DFT results

Cs2PbSnI6 (Pmc21) / PBE / atomic volume: 49 Å3/atom
Zr3SiO8 (Cmmm), niobium substituting for zirconium (Nb_{Zr}) (site 2 of 2), on 1 of 6 sublattice sites / r2SCAN / lattice parameter a: 6.603 Å / unit-cell edge length b: 6.611 Å / unit-cell parameter c: 6.261 Å / average distance from the dopant site to its 6 nearest neighbors: 2.079 Å / volume change per atom: -0.896 %
α-NaH2N / revPBE+D3(BJ) (remark: doubtful: it relaxed to a cell whose proportions differ from the given one's by over 8%) / atomic volume: 10 Å3/atom; vs lab value: volume 11.79 Å³/atom (diffraction)
ZrTiO4 (Pmma) / PBEsol / calculated max. energy gap near EF: 2.061 eV / calculated E_LUMO − E_HOMO: 2.061 eV; vs lab value: ZrTiO4 (alloy, Pbcn): band gap 3.65 eV (diffuse reflectance at room temperature)